Simulation summary

| Compound | Symmetry | System | Functional | Remark | Result | lab value |
|---|---|---|---|---|---|---|
| Sn2S3Se | P3m1 | neutral Se-on-Sn antisite (next to 3 S and 3 Se), 24-atom cell | PBE0@PBE | - | calculated widest band gap in the vicinity of the Fermi level 2.079 eV; calculated HOMO-LUMO energy gap ΔEHL 2.079 eV | - |
| trigonal TiSi3C4 | P3m1, #156 | substitutional Sb impurity at the Si site (Sb(Si)) (site 1 of 3), 1 out of 12 | DFT (LDA) | - | calculated widest band gap in the vicinity of the Fermi level 1.429 eV; calculated HOMO-LUMO energy gap ΔEHL 0.000 eV | - |
| tetragonal HfSiO4 (hafnium silicate) | I4_1/amd, #141 | neutral Si antisite on the Hf site (Si(Hf)), 36-atom simulation cell | AM05 | - | calculated widest band gap in the vicinity of the Fermi level 3.221 eV; calculated HOMO-LUMO energy gap ΔEHL 3.221 eV | undoped HfSiO4 (amorphous): band gap 6.0 eV |
| alpha-aluminum fluoride | R-3c, #167 | substitutional Ga impurity at the Al site (Ga(Al)), 1 out of 8 | DFT-r2SCAN | - | calculated widest band gap in the vicinity of the Fermi level 8.232 eV; calculated HOMO-LUMO energy gap ΔEHL 8.232 eV | undoped AlF3 (R-3c): band gap 11.0 eV (approximate value) |
| trigonal CdZn2S3 | P3m1, #156 | - | DFT-PBE | - | calculated widest band gap in the vicinity of the Fermi level 1.538 eV; calculated HOMO-LUMO energy gap ΔEHL 1.538 eV | - |
| trigonal CdZn3S4 | P3m1, #156 | - | DFT-PBE | - | calculated widest band gap in the vicinity of the Fermi level 1.613 eV; calculated HOMO-LUMO energy gap ΔEHL 1.613 eV | Cd0.25Zn0.75S (alloy, P63mc): band gap 3.2 eV (film, optical absorption) |
| LiBiO3 | R-3 | neutral Li interstitial, 40-atom cell | DFT-PBEsol | - | calculated widest band gap in the vicinity of the Fermi level 1.177 eV; calculated HOMO-LUMO energy gap ΔEHL 0.000 eV | undoped LiBiO3 (Pccn): optical gap 1.7 eV (diffuse reflectance) |
| zinc-blende SiGe | - | substitutional Sb impurity at the Si site (Sb(Si)), 1 out of 16 | PW91 | - | calculated widest band gap in the vicinity of the Fermi level 0.651 eV; calculated HOMO-LUMO energy gap ΔEHL 0.000 eV | Si0.5Ge0.5 (alloy, amorphous): optical gap 1.45 eV (film, hydrogenated a-Si,Ge:H, about 50 at.% Ge, glow discharge, Tauc plot) |
| monoclinic Al8P3As5 | Cm, #8 | neutral missing Al atom (v(Al)) (site 1 of 8), 32-atom simulation cell | HSEsol | doubtful: the moment doesn't fit the electron count, so bands are partly filled on this k-mesh | calculated widest band gap in the vicinity of the Fermi level 0.725 eV; calculated HOMO-LUMO energy gap ΔEHL 0.000 eV; total spin magnetic moment of the cell 1.499 μB; highest spin moment of any atom 0.283 μB | - |
| HgSO4 (mercuric sulfate) | - | two-dimensional crystal | HSE06@PBE | doubtful | calculated widest band gap in the vicinity of the Fermi level 4.016 eV | - |
| SiC | R3m | under -1% of biaxial strain in the (111) plane | PBE0@PBE | - | calculated widest band gap in the vicinity of the Fermi level 2.820 eV; calculated HOMO-LUMO energy gap ΔEHL 2.820 eV | unstrained SiC (phase not stated): band gap 3.23 eV (one of several polytypes) |
| hexagonal LiBaP | P-62m, #189 | - | PBE0+D3(BJ)-ATM | - | calculated widest band gap in the vicinity of the Fermi level 2.136 eV; calculated HOMO-LUMO energy gap ΔEHL 2.136 eV | - |
| LaYO3 | R32 | - | r²SCAN+D3(BJ) | - | calculated widest band gap in the vicinity of the Fermi level 4.410 eV; calculated HOMO-LUMO energy gap ΔEHL 4.410 eV | - |
| rhombohedral KNa4CuSb2 | R-3m, #166 | substitutional Te impurity at the Sb site (Te(Sb)), 1 out of 8 | DFT-r2SCAN | - | calculated widest band gap in the vicinity of the Fermi level 0.933 eV; calculated HOMO-LUMO energy gap ΔEHL 0.000 eV | - |
| monoclinic HfZrO4 (HZO) | Pc, #7 | - | PBE0@PBE | - | calculated widest band gap in the vicinity of the Fermi level 6.635 eV; calculated HOMO-LUMO energy gap ΔEHL 6.635 eV | - |
| rhombohedral InAlSn2O6 | R3, #146 | neutral In self-interstitial (In(i)), 40-atom simulation cell | DFT-PBEsol | - | calculated widest band gap in the vicinity of the Fermi level 0.752 eV; calculated HOMO-LUMO energy gap ΔEHL 0.000 eV | - |
| AlCl3 | - | sheet | HSE03 | - | calculated widest band gap in the vicinity of the Fermi level 6.693 eV; calculated HOMO-LUMO energy gap ΔEHL 6.693 eV | - |
| trigonal Ga6PAs5 | P3m1, #156 | substitutional Si impurity at the Ga site (Si(Ga)) (site 4 of 6), 1 out of 18 | DFT-HSE06 | doubtful | calculated widest band gap in the vicinity of the Fermi level 0.924 eV; total spin magnetic moment of the cell 0.468 μB; highest spin moment of any atom 0.037 μB | - |
| rhombohedral GaAl3PAs3 | R3m, #160 | - | rSCAN | - | calculated widest band gap in the vicinity of the Fermi level 1.639 eV; calculated HOMO-LUMO energy gap ΔEHL 1.639 eV | - |
| monoclinic Sc4AlN5 | C2/m, #12 | neutral missing Sc atom (v(Sc)) (site 1 of 2), 30-atom simulation cell | DFT-PBE | doubtful: the moment doesn't fit the electron count, so bands are partly filled on this k-mesh | calculated widest band gap in the vicinity of the Fermi level 0.790 eV; calculated HOMO-LUMO energy gap ΔEHL 0.000 eV | - |
| rhombohedral LiYS2 | R-3m, #166 | - | PBE+U | - | calculated widest band gap in the vicinity of the Fermi level 1.961 eV; calculated HOMO-LUMO energy gap ΔEHL 1.961 eV | - |
| WSeTe | P63mc | V substituting for W, under -1.5% of biaxial strain in the (0001) plane, 1 in 8 | DFT-HSE06 | - | calculated widest band gap in the vicinity of the Fermi level 0.630 eV; calculated HOMO-LUMO energy gap ΔEHL 0.000 eV | - |
| tetragonal AlSc2N3 | I4/mmm, #139 | - | vdW-DF-cx | - | calculated widest band gap in the vicinity of the Fermi level 0.256 eV; calculated HOMO-LUMO energy gap ΔEHL 0.256 eV | - |
| trigonal Al2NP | P3m1, #156 | neutral P antisite on the Al site (P(Al)) (3-fold site), 36-atom simulation cell | mBJ | - | calculated widest band gap in the vicinity of the Fermi level 0.635 eV; calculated HOMO-LUMO energy gap ΔEHL 0.000 eV | - |